First-principles data

With DFT-PBE, we obtain for InGaSeTe (Fmmm, no. 69) (+3.6% uniaxial strain along [100]) a volume per atom of 30 Å³ per atom.
Calculations on L12 Fe3Pd (Pm-3m, no. 221) with DFT-PBE yield a volume per atom of 13 Å³ per atom. As measured, Fe3Pd (Pm-3m) has a volume of 13.91 Å³/atom (diffraction).